Simulation summary

cotunnite-type BaH$_{2}$ by r2SCAN => mass density 4.185 g/cm³, ⟨d$_{NN}$⟩ 2.665 Å, cell parameter a 6.792 Å, b-axis lattice constant 4.146 Å, lattice parameter c 7.852 Å, mean bond length between the Ba site and its 9 nearest neighbours 2.782 Å [experimental value: density = 4.21 g/cm³ (C29), a = 6.792, b = 4.168, c = 7.858 Å (diffraction, on the paper's own axes)]
rubidium gold bromide Rb$_{3}$AuBr$_{2}$ (I4/mmm) by HSE06 => mass density 3.907 g/cm³, ⟨d$_{NN}$⟩ 3.489 Å, cell parameter a 4.969 Å, lattice parameter c 21.11 Å, mean bond length between the Br site and its 6 nearest neighbours 3.509 Å
rhombohedral LuInC3N6 (R3, #146) by r2SCAN => mass density 4.236 g/cm³, ⟨d$_{NN}$⟩ 1.409 Å, cell parameter a 6.173 Å, lattice parameter c 14.61 Å, average distance between Lu and its 6 nearest neighbours 2.308 Å, average distance between In and its 6 nearest neighbours 2.262 Å
SrMgSbH (P3m1) by r2SCAN => mass density 4.113 g/cm³, ⟨d$_{NN}$⟩ 2.313 Å, cell parameter a 4.657 Å, lattice parameter c 5.045 Å, mean first-shell distance at the Mg site 1.897 Å
CsRbBr2 (P-3m1), 2 + 2 superlattice by r2SCAN => mass density 3.498 g/cm³, ⟨d$_{NN}$⟩ 3.545 Å, cell parameter a 4.875 Å, lattice parameter c 17.44 Å, average distance between Cs and its 6 nearest neighbours 3.620 Å, average distance between Rb and its 6 nearest neighbours 3.502 Å
TaPO (P2$_{1}$/c) by r2SCAN => mass density 8.786 g/cm³, ⟨d$_{NN}$⟩ 2.155 Å, cell parameter a 5.856 Å, b-axis lattice constant 5.639 Å, lattice parameter c 5.274 Å, conventional-cell β 98.38 deg
In3AlN3As (Cm) by r2SCAN => mass density 6.099 g/cm³, ⟨d$_{NN}$⟩ 2.073 Å, cell parameter a 7.384 Å, b-axis lattice constant 7.232 Å, lattice parameter c 6.079 Å, conventional-cell β 125.0 deg
ordered AlP$_{0.6}$Sb$_{0.4}$ (I-4m2) by r2SCAN => mass density 3.289 g/cm³, ⟨d$_{NN}$⟩ 2.474 Å, cell parameter a 4.074 Å, lattice parameter c 28.67 Å, mean bond length between the Al site and its 4 nearest neighbours 2.494 Å
ZrPt3S8 (P-3m1) by r²SCAN+D3(BJ) => mass density 6.474 g/cm³, ⟨d$_{NN}$⟩ 2.410 Å, cell parameter a 7.047 Å, lattice parameter c 5.565 Å, mean bond length between the Pt site and its 6 nearest neighbours 2.400 Å
MgZn5S2Te4 (Cm) by HSE06 => mass density 4.871 g/cm³, ⟨d$_{NN}$⟩ 2.469 Å, cell parameter a 7.277 Å, b-axis lattice constant 12.60 Å, lattice parameter c 7.277 Å, conventional-cell β 109.0 deg
Nb (Pm-3n) by r2SCAN => mass density 8.335 g/cm³, ⟨d$_{NN}$⟩ 2.723 Å, cell parameter a 5.290 Å, average distance between Nb and its 12 nearest neighbours 3.024 Å [experimental value: Nb (bcc, Im-3m): density = 8.6 g/cm³ (293 K)]
intermetallic HfIr$_{2}$Cu (P4/mmm) by r2SCAN => mass density 17.51 g/cm³, ⟨d$_{NN}$⟩ 2.734 Å, cell parameter a 3.982 Å, lattice parameter c 3.747 Å, mean bond length between the Ir site and its 12 nearest neighbours 2.761 Å
intermetallic Ag$_{5}$Sn (R32) by r2SCAN => mass density 9.990 g/cm³, ⟨d$_{NN}$⟩ 2.942 Å, cell parameter a 5.117 Å, lattice parameter c 14.47 Å, mean bond length between the Ag site and its 12 nearest neighbours 2.954 Å
ordered Hf$_{0.5}$Zr$_{0.5}$O$_{2}$ (Pc) by r2SCAN => mass density 8.202 g/cm³, ⟨d$_{NN}$⟩ 2.064 Å, cell parameter a 5.079 Å, b-axis lattice constant 5.052 Å, lattice parameter c 5.266 Å, conventional-cell β 90.17 deg
intermetallic Mo$_{2}$Cu$_{3}$Ag$_{3}$ (Amm2) by r2SCAN => mass density 9.825 g/cm³, ⟨d$_{NN}$⟩ 2.632 Å, cell parameter a 4.331 Å, b-axis lattice constant 5.596 Å, lattice parameter c 9.849 Å, mean bond length between the Cu site and its 12 nearest neighbours 2.758 Å
GeSbAs$_{2}$ (Cm) by PBEsol => mass density 6.346 g/cm³, ⟨d$_{NN}$⟩ 2.568 Å, cell parameter a 7.408 Å, b-axis lattice constant 3.859 Å, lattice parameter c 6.729 Å, conventional-cell β 110.5 deg
Sc3GaC (P63/mmc) by r2SCAN => mass density 3.964 g/cm³, ⟨d$_{NN}$⟩ 2.391 Å, cell parameter a 6.257 Å, lattice parameter c 5.353 Å, mean bond length between the C site and its 6 nearest neighbours 2.206 Å
cesium gadolinium oxide CsGdO$_{2}$ (P6$_{3}$/mmc) by PBEsol => mass density 7.231 g/cm³, ⟨d$_{NN}$⟩ 2.519 Å, cell parameter a 3.556 Å, lattice parameter c 13.51 Å, mean bond length between the Gd site and its 6 nearest neighbours 2.345 Å
Ag2B2STe2Se (C2) by r2SCAN => mass density 6.065 g/cm³, ⟨d$_{NN}$⟩ 2.222 Å, cell parameter a 10.81 Å, b-axis lattice constant 6.259 Å, lattice parameter c 5.612 Å, conventional-cell β 119.5 deg
cesium silver carbide CsAgC$_{2}$ (P4$_{2}$/mmc) by r2SCAN => mass density 3.632 g/cm³, ⟨d$_{NN}$⟩ 1.993 Å, cell parameter a 5.276 Å, lattice parameter c 8.698 Å, mean bond length between the Ag site and its 2 nearest neighbours 2.018 Å [experimental value: a = 5.247 Å]
calcium mercury zinc telluride Ca$_{3}$HgZn$_{2}$Te$_{6}$ (P3m1) by HSE06 => mass density 4.512 g/cm³, ⟨d$_{NN}$⟩ 2.824 Å, cell parameter a 4.653 Å, lattice parameter c 23.89 Å, mean bond length between the Ca site and its 4 nearest neighbours 3.015 Å
Hf$_{2}$PS$_{2}$ (R-3m) by r²SCAN+D3(BJ) => mass density 7.388 g/cm³, ⟨d$_{NN}$⟩ 2.550 Å, cell parameter a 3.634 Å, lattice parameter c 26.66 Å, mean bond length between the S site and its 3 nearest neighbours 2.537 Å
Mg2Si3 (Pnnm) by r2SCAN => mass density 2.292 g/cm³, ⟨d$_{NN}$⟩ 2.527 Å, cell parameter a 5.698 Å, b-axis lattice constant 6.439 Å, lattice parameter c 5.247 Å, mean first-shell distance at the Si site 2.391 Å
intermetallic TiV$_{3}$Rh$_{2}$Pt$_{2}$ (Fmmm) by r2SCAN => mass density 11.82 g/cm³, ⟨d$_{NN}$⟩ 2.693 Å, cell parameter a 7.518 Å, b-axis lattice constant 7.713 Å, lattice parameter c 7.722 Å, average distance between V and its 12 nearest neighbours 2.705 Å